Computed values

MACE-MPA-0+D3(BJ) (machine-learned potential) gives NbN (space group I4₁md) a shear modulus (Hill average) of 179.2 GPa, a Young's modulus (Hill average) of 467.6 GPa, an elastic constant C11 of 702.4 GPa, an elastic constant C12 of 265.6 GPa, an elastic constant C13 of 253.3 GPa and an elastic constant C33 of 644.3 GPa. In the lab, NbN (hexagonal epsilon-NbN, P63/mmc) shows a shear modulus of 200.5 GPa (ceramic, 300 K, ultrasonic interferometry). In the lab, NbN (hexagonal) shows a Young's modulus of 480 GPa.

PBEsol gives YScAl₂N₄ (space group Pmm2) (-0.75% (100) biaxial strain) a hole mass (harmonic mean over directions) of 0.416 m_e.

r2SCAN gives Ni₂₀B₆Sn₃ (space group Fm3̄m) (+3% axial strain in the [111] direction) a largest spin moment on one atom of 0.061 μB, an energy relative to the unstrained cell of 6.417 meV/atom and a uniaxial stress, positive in tension of 6.523 GPa.

PBE gives PbSrSn₂O₆ (space group Pmm2) a volume of 14.1 Å³ per atom.

HSE06 gives LaScO₃ (space group P3m1) (at p = 4.5 GPa) a calculated smallest direct gap of 5.427 eV. As measured, LaScO3 (Pnma) at ambient pressure has a band gap of 6.0 eV (onset of optical conductivity).

PBE gives Ca2ScTaO6 (space group Pmm2) (remark: without LO-TO splitting) a highest zone-center phonon frequency of 787 cm⁻¹.

HSE06 gives double perovskite Ba₂ScTaO₆ (space group Fm3̄m) a calculated smallest direct gap of 4.675 eV. As measured, Ba2ScTaO6 (Fm-3m) has a band gap of 4.66 eV (powder, diffuse reflectance).

PET-OMat-S (machine-learned potential) gives Ga₂NTe (space group R3̄m) an elastic constant C11 of 91.90 GPa, an elastic constant C12 of 55.98 GPa, an elastic constant C13 of 48.05 GPa, an elastic constant C33 of 41.31 GPa and an elastic constant C44 of -8.85 GPa.

PET-MAD-S 1.6 (machine-learned potential) predicts that ZnCdGa4Se8 (space group C2) has a volume of 25.2 Å³ per atom.

PBE predicts that MnNiGa₂ (space group Fm3̄m) has a volume of 12.5 Å³ per atom.

PBEsol predicts that Sc₂GaN₃ (space group P3̄m1) has a calculated smallest direct gap of 1.951 eV.

GW (G0W0@PBE) gives ordered Ga₀.₂₅Al₀.₇₅N (space group P4̄m2) (at p = 20 GPa) a calculated band gap of 4.69 eV. In experiments on Ga0.25Al0.75N (alloy, wurtzite, P63mc), the band gap is 5.25 eV (film, 300 K, deep-UV photoluminescence).